[DFT (PBE)] tin silicide SnSi3 (P-4m2, tetragonal), +0.75% uniaxial strain parallel to [110]: lattice constant a = 4.072 Å, lattice constant c = 5.778 Å, density = 3.519 g/cm³, mean distance to the nearest neighbour = 2.457 Å, shortest distance from Si to its first shell of neighbours = 2.415 Å, longest distance from Si to its first shell of neighbours = 2.584 Å
[DFT (PBE)] LuAuSn (F-43m), at 2 GPa: lattice constant a = 6.608 Å, density = 11.29 g/cm³, mean distance to the nearest neighbour = 2.862 Å, shortest distance from Au to its first shell of neighbours = 2.862 Å, longest distance from Au to its first shell of neighbours = 2.862 Å, change in volume = -2.207 % [expt.: LuAuSn (MgAgAs type, F-43m) at ambient pressure: a = 6.563 Å (X-ray powder diffraction)]
[DFT (PBEsol)] NbOS, sheet: lattice constant a = 3.120 Å, mean distance to the nearest neighbour = 2.205 Å, height between the outermost atoms = 2.707 Å, shortest distance from Nb to its first shell of neighbours = 2.082 Å, longest distance from Nb to its first shell of neighbours = 2.082 Å
[DFT (PBEsol)] magnesium zinc selenide MgZnSe2 (R3m, rhombohedral), +1% uniaxial strain parallel to [11-20]: lattice constant a = 4.079 Å, lattice constant c = 20.09 Å, density = 4.232 g/cm³, mean distance to the nearest neighbour = 2.472 Å, shortest distance from Se to its first shell of neighbours = 2.439 Å, longest distance from Se to its first shell of neighbours = 2.578 Å
[DFT (PBEsol)] tetragonal KSbF6 (P42/mcm, tetragonal), under 5 GPa pressure: lattice constant a = 5.047 Å, lattice constant c = 9.119 Å, density = 3.930 g/cm³, mean distance to the nearest neighbour = 1.961 Å, shortest distance from Sb to its first shell of neighbours = 1.888 Å, longest distance from Sb to its first shell of neighbours = 1.911 Å [expt.: KSbF6 (P42/mcm) at ambient pressure: a = 5.16, c = 10.07 Å (single crystal, single-crystal X-ray diffraction); KSbF6 (cubic, Ia-3) at ambient pressure: density = 3.457 g/cm³]
[DFT (PBE)] lead zinc fluoride Pb2ZnF6 (I4/mmm, tetragonal): lattice constant a = 4.027 Å, lattice constant c = 16.17 Å, density = 7.520 g/cm³, mean distance to the nearest neighbour = 2.246 Å
[DFT (PBEsol)] InGa2N3 (Cm), Cm order with 50% unlike pairs: lattice constant a = 17.10 Å, lattice constant b = 3.284 Å, lattice constant c = 5.725 Å, density = 6.482 g/cm³, mean distance to the nearest neighbour = 1.976 Å, β of the conventional cell = 109.2 °
[DFT (PBEsol)] tungsten titanium oxide WTiO4 (Pnc2, orthorhombic): lattice constant a = 4.946 Å, lattice constant b = 4.620 Å, lattice constant c = 5.626 Å, density = 7.638 g/cm³, mean distance to the nearest neighbour = 1.944 Å
[DFT (PBE)] Au-Cu compound AuCu (P-6m2, hexagonal): lattice constant a = 2.859 Å, lattice constant c = 4.334 Å, density = 14.10 g/cm³, mean distance to the nearest neighbour = 2.724 Å, shortest distance from Au to another atom = 2.724 Å [expt.: AuCu (tetra-auricupride, P4/mmm): density = 15.03 g/cm³]
[DFT (PBEsol)] hexagonal La2O2S (P-3m1): lattice constant a = 4.016 Å, lattice constant c = 6.871 Å, density = 5.916 g/cm³, mean distance to the nearest neighbour = 2.520 Å, shortest distance from La to its first shell of neighbours = 2.397 Å, longest distance from La to its first shell of neighbours = 2.403 Å [expt.: a = 4.04 Å (hexagonal), density = 5.73 g/cm³]
[DFT (PBEsol)] In4Al2P3Sb3 (Cm, monoclinic), +3% (001) biaxial strain: lattice constant a = 19.21 Å, lattice constant b = 4.438 Å, lattice constant c = 8.399 Å, density = 4.639 g/cm³, mean distance to the nearest neighbour = 2.590 Å, shortest distance from In to its first shell of neighbours = 2.572 Å
[DFT (PBEsol)] barium lanthanum hafnium oxide BaLa2HfO6 (R32, rhombohedral), under 6 GPa pressure: lattice constant a = 6.168 Å, lattice constant c = 14.75 Å, density = 7.071 g/cm³, mean distance to the nearest neighbour = 2.155 Å, mean distance from the La site to its 6 nearest neighbours = 2.351 Å